rev-vdW-DF2 run on PtRe2Se2Te4 in P-6m2 finished: average volume per atom = 25.1 A^3/atom
DFT-LDA run on hexagonal ordered YTe0.5S0.5 in P63/mmc, hexagonal finished: bulk modulus K = 91 GPa
DFT-LDA run on cubic ScAgZnAl in F-43m, cubic finished: average volume per atom = 16.0 A^3/atom
DFT (PBEsol) run on monoclinic SnGaF5 in C2/c, monoclinic finished: median optical transition energy E_med = 7.484 eV
r2SCAN meta-GGA run on orthorhombic Mn4OsGe in Cmmm, orthorhombic finished: electronic density of states near the Fermi level (within about 0.2 eV) = 0.836 states/eV per atom, spin polarisation of the electronic states near the Fermi level = 6.62 %, largest local magnetic moment (spin contribution) = 2.692 μB
M08-SO run on rhombohedral Ga2S3 in R-3m, rhombohedral, at 6 GPa finished: theoretical Eg^dir = 3.632 eV; vs experimental value: Ga2S3 (monoclinic, Cc) at ambient pressure: band gap = 3.05 eV (single crystal, 300 K, thermoreflectance)
r2SCAN meta-GGA run on AgCoO2 in R-3m (remark: without LO-TO splitting) finished: highest optical phonon frequency at Γ = 574 cm⁻¹
HSE06 hybrid DFT run on triclinic InGaB2P4 in P1, triclinic finished: theoretical bandgap = 0.95 eV
HSE06+D3(BJ) run on monoclinic C6HF5O in Cc, monoclinic, -2% uniaxial strain along [100] (remark: doubtful: the cell isn't fully relaxed) finished: average volume per atom = 11.8 A^3/atom; vs experimental value: unstrained C6HF5O (Cc): volume = 12.02 Å³/atom (292 K, diffraction)
SevenNet-0+D3(BJ) (machine-learned potential) run on monoclinic ordered Cd0.25Zn0.75O in Cm, monoclinic finished: lowest zone-center optical phonon frequency (negative if imaginary) = 63.03 cm⁻¹
HSE06 hybrid DFT run on orthorhombic SnTe3 in Pmmn, orthorhombic (remark: doubtful: it includes the strain energy of another functional's geometry) finished: formation energy from the elements = 0.00 eV/atom
DFT-LDA run on trigonal ZnGeSe in P3m1, trigonal, on the lattice of HgGeSe finished: electronic density of states near the Fermi level (within about 0.2 eV) = 0.347 states/eV per atom, mean Fermi velocity ⟨vF⟩ = 6.817 10⁵ m/s
PET-OMAD-S (machine-learned potential) run on trigonal Mg3Zn3S4Se2 in P3m1, trigonal finished: elastic modulus C44 = 15.10 GPa, ν (Hill average) = 0.348, vL (polycrystal) = 4.968 km/s, transverse elastic wave velocity in the polycrystal = 2.399 km/s, θD^el = 286.7 K
r²SCAN+rVV10 run on C3H3BrN2O3 in P21/m finished: electron effective mass = 4.11 mₑ
MACE-MPA-0 (machine-learned potential) run on orthorhombic In2ZnN in Cmcm, orthorhombic, -1.5% uniaxial strain along [100] finished: average volume per atom = 17.5 A^3/atom
rMS-RPBEl run on Yb2Eu2Bi2O in I4/mmm, +4.5% biaxial strain in the (001) plane (remark: 4f moments left out) finished: magnetic moment per atom = 2.00 μB per atom
WC run on monoclinic Cu5S in C2/m, monoclinic finished: electronic density of states near the Fermi level (within about 0.2 eV) = 0.333 states/eV per atom
SG4 run on trigonal ScNb3C2P2 in P3m1, trigonal, -0.5% uniaxial strain along [1-100] finished: electronic density of states near the Fermi level (within about 0.2 eV) = 0.231 states/eV per atom
PET-OMat-S (machine-learned potential) run on HgZnSe2 in P63mc finished: average volume per atom = 27.1 A^3/atom
rev-vdW-DF2 run on FeB-type TiSi in Pnma finished: electronic density of states near the Fermi level (within about 0.2 eV) = 0.309 states/eV per atom
M06-SX run on monoclinic Sn2Cr3Te8 in C2/m, monoclinic finished: theoretical bandgap = 0.00 eV
r²SCAN+D3(BJ) run on monoclinic HfSnS3Se in Cm, monoclinic, -0.8% uniaxial strain along [010] finished: average volume per atom = 23.6 A^3/atom
r2SCAN meta-GGA run on monoclinic W2Ru7Co3 in Pm, monoclinic (remark: doubtful) finished: average volume per atom = 13.2 A^3/atom
PET-OMat-S (machine-learned potential) run on tetragonal Cr2PdCu in P4/mmm, tetragonal finished: bulk modulus K = 215 GPa